First-principles data

Ti5Mo4Ni (space group P4/mmm) by EAM (force field) => average volume per atom 16.0 Å³/atom
BaLaZnNbO6 (space group P1) by MACE-MPA-0 (machine-learned potential) => average volume per atom 13.8 Å³/atom
CsCl-type CoSi, spins alternating (001) planes by rVV10 => average volume per atom 10.8 Å³/atom
VPt3 (space group P6_3/mmc) by r2SCAN+rVV10 => average volume per atom 14.7 Å³/atom [expt.: VPt3 (Pm-3m): volume 14.59 Å³/atom (diffraction)]